HSE06 gives Li2CaI4 [C2/m] a theoretical E_g (direct) of 5.09 eV and a theoretical electronic band gap E_g with SOC included of 4.73 eV.
HSE06 gives MgAl2GeN4 [I-42m, #121] a theoretical E_g (direct) of 4.73 eV, a volumetric mass density of 3.90 g/cm3 and an energy above the convex hull of competing phases of 41 meV atom⁻¹.
HSE06 gives PbLu2S4 [Pnma, #62] a theoretical E_g (direct) of 3.14 eV.
HSE06+D3 gives BaB2Se6 [Cmce, #64] a theoretical E_g (direct) of 2.57 eV, a volumetric mass density of 4.94 g/cm3 and an energy above the convex hull of competing phases of 11 meV atom⁻¹.
HSE06 gives BiInS3 [P21/m, #11] a theoretical E_g (direct) of 1.81 eV and a theoretical electronic band gap E_g with SOC included of 1.09 eV. Experimentally, BiInS3 (Pnma) has a band gap of 1.3 eV (film, 500 nm, optical absorption).
HSE06 predicts that Sr2Hf3O8 [C2/m, #12] has a theoretical E_g (direct) of 6.15 eV, a volumetric mass density of 7.05 g/cm3 and an energy above the convex hull of competing phases of 46 meV atom⁻¹.
HSE06 gives Y2Te3 [Fddd, #70] a theoretical E_g (direct) of 1.29 eV.
HSE06 gives RaSiN2 [Cmce, #64] a theoretical E_g (direct) of 3.91 eV and a theoretical electronic band gap E_g with SOC included of 3.82 eV.
HSE06 predicts that Ag3BiTe3 [R-3] has a theoretical E_g (direct) of 1.39 eV.
HSE06 gives Hg3BeSe4 [I-42m] a theoretical E_g (direct) of 0.80 eV.
HSE06 gives wurtzite MgTe [P63mc] a theoretical E_g (direct) of 3.38 eV. Measurements on MgTe (P63mc) find a band gap of 3.49 eV (β, wurtzite, direct).
HSE06 predicts that NaMgSb [P4/nmm] has a theoretical E_g (direct) of 1.72 eV.
HSE06+D3 gives GaAlSeS2 [Cmc21, #36] a theoretical E_g (direct) of 3.22 eV, a volumetric mass density of 4.03 g/cm3 and an energy above the convex hull of competing phases of 22 meV atom⁻¹.
HSE06 gives MgZnS2 [P-4m2, #115] a theoretical E_g (direct) of 3.85 eV.
HSE06 predicts that Ba2AgO2Cl [R-3m] has a theoretical E_g (direct) of 4.06 eV.
HSE06 gives MgSiAsP [Cc] a theoretical E_g (direct) of 1.86 eV.
HSE06 predicts that β-Y2Si2O7 [C2/m] has a theoretical E_g (direct) of 6.62 eV.
r²SCAN gives Sr2YCu2GaO7 [Ima2] a theoretical E_g (direct) of 1.22 eV and a theoretical electronic band gap E_g with SOC included of 0.46 eV.
HSE06 gives Th3N4 [R-3m, #166] a theoretical E_g (direct) of 2.86 eV.
HSE06 gives LaBi2O4Br [P4/mmm] a theoretical E_g (direct) of 2.87 eV and a theoretical electronic band gap E_g with SOC included of 1.86 eV.
r²SCAN+U predicts that AgCr3O8 [C2/m] has a theoretical E_g (direct) of 1.40 eV.
r²SCAN+rVV10 gives CdZn2Te3 [Cc, #9] a theoretical E_g (direct) of 1.56 eV.
HSE06 gives Ba2Ca(BO3)2 [C2/m, #12] a theoretical E_g (direct) of 5.90 eV.
HSE06 gives Sm2WN4 [Fddd, #70] (remark: 4f levels left out) a theoretical E_g (direct) of 2.22 eV.
HSE06 gives Ag2CdSiTe3Se [Cm] a theoretical E_g (direct) of 1.08 eV.
HSE06 predicts that Cu2MgSiSeS3 [Pmn21, #31] has a theoretical E_g (direct) of 2.79 eV and a theoretical electronic band gap E_g with SOC included of 2.74 eV.
HSE06 gives Na2Mg3F8 [C2/m, #12] a theoretical E_g (direct) of 9.18 eV.
HSE06 predicts that FeSi-type OsSi [P213, #198] has a theoretical E_g (direct) of 1.20 eV, a volumetric mass density of 13.62 g/cm3 and an energy above the convex hull of competing phases of -42 meV atom⁻¹. Measurements on it find a band gap of 0.34 eV (cubic) and a density of 13.71 g/cm³ (FeSi type).
HSE06 predicts that RbKS [Pnma] has a theoretical E_g (direct) of 3.41 eV and a theoretical electronic band gap E_g with SOC included of 3.41 eV.
HSE06 gives MgHgZn2Se4 [I-42m, #121] a theoretical E_g (direct) of 1.94 eV and a theoretical electronic band gap E_g with SOC included of 1.81 eV.
HSE06 gives CuTaO3 [R-3c] a theoretical E_g (direct) of 2.14 eV and a theoretical electronic band gap E_g with SOC included of 2.06 eV. Experiment gives it a band gap of 2.23 eV (powder, diffuse reflectance).
HSE06 gives delta-SrSiO3 a theoretical E_g (direct) of 6.19 eV.